DFT results

Formula; Symmetry; System; Functional; Remark; Volume [Å³/atom]; lab value
BaMnSb2; I4/mmm; -; PET-OMat-S (machine-learned potential); -; 31; volume = 31.22 Å³/atom (diffraction)
ordered In0.5Al0.5P; P-4m2; -; PBE+D3(BJ); -; 23; -
TiIrSi4; Amm2; -; SevenNet-l3i5 (machine-learned potential); -; 14; -
W3Mo4; Fmmm; -; CHGNet 0.3.0 (machine-learned potential); -; 16; -
BaNi2P2; I4/mmm; -1% biaxial strain in the (001) plane; PET-OMat-S (machine-learned potential); -; 18; -
CdSn3S4; P4mm; at 4 GPa; rev-vdW-DF2; -; 21; -
WMoS2Se2; P-6m2; -1% biaxial strain in the (0001) plane; r2SCAN+D3(BJ)-ATM; -; 19; -
B1 holmium arsenide; -; -; MS2; doubtful: the cell isn't fully relaxed; 24; volume = 24.02 Å³/atom (diffraction)
CdZn3SO3; Pm; -; DFT (PBEsol); -; 15; -
η2-AlCu; -; +1.2% biaxial strain in the (001) plane; DFT (LDA); -; 13; unstrained AlCu (C2/m): volume = 14.03 Å³/atom (diffraction)
MgMnSc4Se8; F-43m; -; PET-OMat-S (machine-learned potential); -; 25; -
CuInF4; C2/m; -0.8% biaxial strain in the (001) plane; DFT (PBEsol); -; 14; -
AuTe2I; Pmma; -3% biaxial strain in the (001) plane; SevenNet-l3i5 (machine-learned potential); -; 32; unstrained AuTe2I (Pmma): volume = 30.24 Å³/atom (diffraction)
copper chromium disulfide; R3m; -; DFT (PBE); -; 16; volume = 16.35 Å³/atom (diffraction)
RuNiAl3; I4mm; -; DFT (PBE); -; 13; -
NiAuSn8; C222; -; DFT (r2SCAN); -; 24; -
Ti7NbN8; C2/m; -1% uniaxial strain along [100]; PET-OMAD-S (machine-learned potential); -; 9; -
β-lithium nitride; -; +0.75% biaxial strain in the (10-10) plane; MACE-MPA-0 (machine-learned potential); -; 9; unstrained Li3N (P6/mmm): volume = 11.36 Å³/atom (diffraction)
CrGa4; Im-3m; -; MS2; -; 17; -
PtAgCuIn; Pmmm; -; PET-OMat-S (machine-learned potential); -; 17; -
IrPt7Ge2Si6; Pm; -; DFT (r2SCAN); -; 15; -
calcia; -; +3% biaxial strain in the (001) plane; PBEsol+D4; -; 14; unstrained CaO (Fm-3m): volume = 13.95 Å³/atom (298 K, diffraction)
CuSnO2; P4mm; at 2 GPa; r2SCAN+D3(BJ); -; 15; -
rhombohedral KAsF6; R-3; +3% uniaxial strain along [11-20]; DFT (PBE); -; 16; unstrained KAsF6 (R-3): volume = 14.17 Å³/atom (291 K, diffraction)
LiCo2O4; P2/m; +1.5% uniaxial strain along [010]; DFT (PBE); -; 10; -
InGa6AlN8; Pm; +0.5% biaxial strain in the (010) plane; DFT (r2SCAN); -; 12; -
InGa2AlAs4; P-4m2; -; PET-OMAD-S+D3(BJ) (machine-learned potential); -; 23; -
InAlSb2; P3m1; -; DFT (PBEsol); -; 32; -
GaSr2VO6; P4/mmm; -; DFT (PBE); -; 12; -
CoAuSn8; C222; -3% uniaxial strain along [100]; DFT (PBEsol); -; 23; -
MgCd3Zn4O8; P3m1; +2.25% biaxial strain in the (0001) plane; CHGNet 0.3.0 (machine-learned potential); -; 14; -
tungsten trisulphide; P4/nmm; -; DFT (PBEsol); -; 29; -